First-principles data

crystal, space group, system, functional, remark, top optical phonon [cm⁻¹], measured
WVC2, Pmm2, -, r²SCAN, without LO-TO splitting, 649, -
W2IrPt, P4/mmm, -, r²SCAN, without LO-TO splitting, 186, -
KLiBe2P2, P-3m1, -, PET-OMAD-S+D3(BJ) (machine-learned potential), without LO-TO splitting, 665, -
Sr3Ga2O6, I4/mmm, -, r²SCAN, without LO-TO splitting, 652, -
CaNi3ZnAl, P2/m, "-1.5% uniaxial deformation along [100], cell otherwise fixed", PET-OMat-S (machine-learned potential), without LO-TO splitting, 375, -
Y5InN6, P2/m, -, r²SCAN, without LO-TO splitting, 581, -
ZnGa2GeN4, Pmm2, -, r²SCAN, without LO-TO splitting, 770, -
Sc2SiGeS6, R3, using the Sc2SiGeSe6 cell parameters, HSE06+D3(BJ), without LO-TO splitting, 509, -
MgZnGeSe4, I-4, -, r²SCAN, without LO-TO splitting, 284, -
SnSi4O9, C2, on the lattice of SnGe4O9, PBEsol, without LO-TO splitting, 950, -
Li2BiSbO4, P2/m, -, r²SCAN+D3(BJ), without LO-TO splitting, 450, -
Sr6ZrO8, Fm-3m, -, vdW-DF3-opt2, without LO-TO splitting, 558, -
AgI, Cmme, -, optB88-vdW, doubtful: it relaxed to a cell whose proportions differ from the given one's by over 8%; without LO-TO splitting, 196, "AgI (P63mc): highest zone-centre phonon 112 cm⁻¹ (nanostructure, Raman scattering)"
W3Mo5, P4/mmm, -, PBEsol, without LO-TO splitting, 254, -
Hf3GaN2, Immm, -, r²SCAN, without LO-TO splitting, 506, -
hcp Au, P63/mmc, "+1% uniaxial deformation along [11-20], cell otherwise fixed", SevenNet-0 (machine-learned potential), without LO-TO splitting, 106, -